First-principles data

Formula & Space group & lab value & Theory & Volume [Å³ per atom] \\
\hline
rhombohedral ordered Mg$_{0.5}$Zn$_{0.5}$Se & R-3m & - & DFT-PBEsol & 19.3 \\
Y2AlGaO6 & R-3 & - & DFT-PBEsol & 10.5 \\
cubic CsBa & Pm-3m & - & DFT-PBEsol & 75.8 \\
orthorhombic PtGeSe & Pca2$_1$ & volume 18.24 Å³/atom (diffraction) & DFT-PBEsol & 18.2 \\
Lu2Co5RuB4 & Cmmm & - & DFT-PBEsol & 10.7 \\
karrooite (magnesium dititanate) & - & volume 11.37 Å³/atom (diffraction) & SevenNet-l3i5+D3(BJ) (machine-learned potential) & 11.5 \\
4H-zinc(II) selenide & P6$_3$mc & ZnSe (F-43m): volume 22.76 Å³/atom (diffraction) & DFT-PBEsol & 22.4 \\
Cd2ZnSSe2 & I-4m2 & - & r²SCAN+D3(BJ) & 25.2 \\